C3H10N10O2 (P-1): theory against experiment

### Volume
| source | value | notes |
|---|---|---|
| measured | 9.01 Å³/atom | 173 K, diffraction |
| r²SCAN+rVV10 | 8.47 Å³/atom | calculated |